The point defect Cd_Na in NaSi₂N₃ (Cmc2₁) (x_Cd = 25%) was studied in PBEsol, where its calculated largest E_g near the Fermi energy equals 2.258 eV and its calculated energy of the lowest unoccupied state relative to the highest occupied state equals 0.000 eV.

The point defect Bi_Si in GeSi₂O₆ (C2) (substituted fraction x = 1/8) was studied in WC, where its calculated largest E_g near the Fermi energy equals 3.604 eV and its calculated energy of the lowest unoccupied state relative to the highest occupied state equals 0.432 eV.

Within HSE06, the point defect V_O (q = 0) (site 1 of 4) in ScLuSi₂O₇ (C2) (33 atoms/cell) is found to have a calculated largest E_g near the Fermi energy of 4.319 eV and a calculated energy of the lowest unoccupied state relative to the highest occupied state of 4.319 eV.

Within r2SCAN, a neutral Se vacancy (site 2 of 5) in Mo4Se5S3 (Cm) (24-atom cell) is found to have a calculated largest E_g near the Fermi energy of 0.335 eV and a calculated energy of the lowest unoccupied state relative to the highest occupied state of 0.335 eV.

A neutral Li-on-V antisite in Li2VO2 (C2/m) (30-atom cell) was studied in PBEsol (remark: doubtful: the moment doesn't fit the electron count, so bands are partly filled on this k-mesh), where its calculated largest E_g near the Fermi energy equals 0.423 eV and its calculated energy of the lowest unoccupied state relative to the highest occupied state equals 0.000 eV.

Within HSE06, Fe substituting for Zn (site 4 of 4) in MgZn2O3 (P3m1) (25% Fe) is found to have a calculated largest E_g near the Fermi energy of 1.448 eV, a calculated energy of the lowest unoccupied state relative to the highest occupied state of 0.000 eV, a total magnetization of the cell of 4.08 μB and a largest local magnetic moment (spin contribution) of 3.785 μB. As measured, MgZn2O3 (alloy, P63mc) has a band gap of 3.99 eV (film, optical transmission).

Within PBEsol, CdMg₂Se₂S (Cmc2₁) is found to have a calculated largest E_g near the Fermi energy of 2.044 eV and a calculated energy of the lowest unoccupied state relative to the highest occupied state of 2.044 eV.

Within PBEsol, the point defect F_O (4-fold site) in monoclinic HfO₂ (P2₁/c) (substituted fraction x = 1/16) is found to have a calculated largest E_g near the Fermi energy of 4.048 eV and a calculated energy of the lowest unoccupied state relative to the highest occupied state of 0.000 eV. Measurements on undoped HfO2 (P21/c) find a band gap of 5.9 eV.

Ga substituting for Hg in MgHgS2 (R3m) (under +1.5% of biaxial strain in the (0001) plane ({111} on the underlying cubic axes), 1 in 7) was studied in r2SCAN, where its calculated largest E_g near the Fermi energy equals 1.138 eV and its calculated energy of the lowest unoccupied state relative to the highest occupied state equals 0.000 eV.

The point defect Hᵢ (q = 0) in Ge₇Si₅ (P1) (24 atoms/cell) was studied in PBE+D2, where its calculated largest E_g near the Fermi energy equals 0.207 eV and its calculated energy of the lowest unoccupied state relative to the highest occupied state equals 0.000 eV.

Within HSE06@PBE, a neutral Te vacancy (site 4 of 5) in Zn6SeTe5 (P3m1) (36-atom cell) is found to have a calculated largest E_g near the Fermi energy of 1.467 eV and a calculated energy of the lowest unoccupied state relative to the highest occupied state of 1.467 eV.

Within PBEsol, Al₅P₄As (I4̄) is found to have a calculated largest E_g near the Fermi energy of 1.411 eV and a calculated energy of the lowest unoccupied state relative to the highest occupied state of 1.411 eV.

The point defect Kᵢ (q = 0) in NaKTe (Pnma) (24 atoms/cell) was studied in PBE, where its calculated largest E_g near the Fermi energy equals 1.956 eV and its calculated energy of the lowest unoccupied state relative to the highest occupied state equals 0.000 eV.

Within HSE06, the point defect S_Pt (q = 0) in PtS₂ (P3̄m1) (27 atoms/cell) is found to have a calculated largest E_g near the Fermi energy of 0.356 eV and a calculated energy of the lowest unoccupied state relative to the highest occupied state of 0.356 eV. In experiments on undoped PtS2 (P-3m1), the band gap is 0.7 eV (powder, quoted from Hulliger).

The point defect S_Se (next to 3 W) in Mo₃WSe₂Te₆ (P3m1) (substituted fraction x = 1/6) was studied in HSE06@PBE, where its calculated largest E_g near the Fermi energy equals 0.657 eV and its calculated energy of the lowest unoccupied state relative to the highest occupied state equals 0.657 eV.

The point defect As_S in wurtzite CdS (substituted fraction x = 1/24) was studied in PBEsol, where its calculated largest E_g near the Fermi energy equals 0.828 eV and its calculated energy of the lowest unoccupied state relative to the highest occupied state equals 0.000 eV. In experiments on undoped CdS (greenockite, P63mc), the band gap is 2.4 eV.

The point defect S_N (site 1 of 4) in Mg₂GeSiN₄ (Pc) (x_S = 12.5%) was studied in r²SCAN0, where its calculated largest E_g near the Fermi energy equals 3.039 eV, its calculated energy of the lowest unoccupied state relative to the highest occupied state equals 1.302 eV, its total magnetization of the cell equals 0.986 μB and its largest local magnetic moment (spin contribution) equals 0.136 μB.

The point defect Te_I in a sheet of NbS₂I₂ (x_Te = 8.33%) was studied in HSE06@PBE, where its calculated largest E_g near the Fermi energy equals 1.299 eV, its calculated energy of the lowest unoccupied state relative to the highest occupied state equals 0.980 eV, its total magnetization of the cell equals 1 μB and its largest local magnetic moment (spin contribution) equals 0.284 μB.

Within PBE+D3(BJ), Al₄As₃Sb (Cm) ((101̄0) biaxial strain ε_∥ = +1.2%, ordered-cell indexing) is found to have a calculated largest E_g near the Fermi energy of 0.556 eV and a calculated energy of the lowest unoccupied state relative to the highest occupied state of 0.556 eV.

Within PBEsol, Zn₄S₃Se (P3m1) is found to have a calculated largest E_g near the Fermi energy of 1.560 eV and a calculated energy of the lowest unoccupied state relative to the highest occupied state of 1.560 eV.

LiPF₆ (R3̄) was studied in HSE06@PBE, where its calculated largest E_g near the Fermi energy equals 10.83 eV and its calculated energy of the lowest unoccupied state relative to the highest occupied state equals 10.83 eV.

Within r2SCAN, InSc₃N₄ (R3̄m) is found to have a calculated largest E_g near the Fermi energy of 1.043 eV and a calculated energy of the lowest unoccupied state relative to the highest occupied state of 1.043 eV.

Within GFN1-xTB (tight binding), the point defect V_B (q = 0) (site 1 of 6) in B₃N₂P (Cm) (36 atoms/cell) (remark: doubtful) is found to have a calculated largest E_g near the Fermi energy of 1.858 eV.

Within PBE+D3, the point defect Liᵢ (q = 0) in AlGaIn₂O₆ (R3) (40 atoms/cell) is found to have a calculated largest E_g near the Fermi energy of 1.974 eV and a calculated energy of the lowest unoccupied state relative to the highest occupied state of 0.000 eV.

The point defect V_Se (q = 0) in trigonal Se (P3₁21) (+3% biaxial strain in the (0001) plane, 27-atom supercell) was studied in r²SCAN+D3(BJ)-ATM, where its calculated largest E_g near the Fermi energy equals 0.602 eV and its calculated energy of the lowest unoccupied state relative to the highest occupied state equals 0.152 eV. Experimentally, undoped Se (grey (trigonal), P3121) has a band gap of 1.8 eV.

The point defect As_Te (site 1 of 5) in BiSb₃STe₅ (R3m) (substituted fraction x = 1/20) was studied in PBE+D3(BJ), where its calculated largest E_g near the Fermi energy equals 0.259 eV and its calculated energy of the lowest unoccupied state relative to the highest occupied state equals 0.000 eV.

The point defect Na_Ca in MgCaC₂N₄ (C2/m) (substituted fraction x = 1/4) was studied in HSEsol, where its calculated largest E_g near the Fermi energy equals 4.759 eV and its calculated energy of the lowest unoccupied state relative to the highest occupied state equals 0.000 eV.

The point defect In_Sr (q = 0) in In₂SrP₂ (P6₃/mmc) (30 atoms/cell) was studied in PBE (remark: doubtful: the moment doesn't fit the electron count, so bands are partly filled on this k-mesh), where its calculated largest E_g near the Fermi energy equals 0.536 eV and its calculated energy of the lowest unoccupied state relative to the highest occupied state equals 0.000 eV.

Within PBEsol, the point defect Zr_In (site 1 of 2) in In₂Sc₃Y₂N₇ (Imm2) (substituted fraction x = 1/4) is found to have a calculated largest E_g near the Fermi energy of 0.686 eV and a calculated energy of the lowest unoccupied state relative to the highest occupied state of 0.000 eV.

Within PBE+D3, a neutral Bi-on-Ga antisite in BiGaO3 (R3c) (30-atom cell) is found to have a calculated largest E_g near the Fermi energy of 2.410 eV and a calculated energy of the lowest unoccupied state relative to the highest occupied state of 2.410 eV.

AlInSeTe (P3m1) was studied in r2SCAN, where its calculated largest E_g near the Fermi energy equals 0.801 eV and its calculated energy of the lowest unoccupied state relative to the highest occupied state equals 0.801 eV.

Within PBE0, the point defect In_As (q = 0) (site 3 of 3) in Al₃In₂As₅ (C2) (40 atoms/cell) (remark: doubtful) is found to have a calculated largest E_g near the Fermi energy of 1.230 eV, a total magnetization of the cell of 2 μB and a largest local magnetic moment (spin contribution) of 0.305 μB.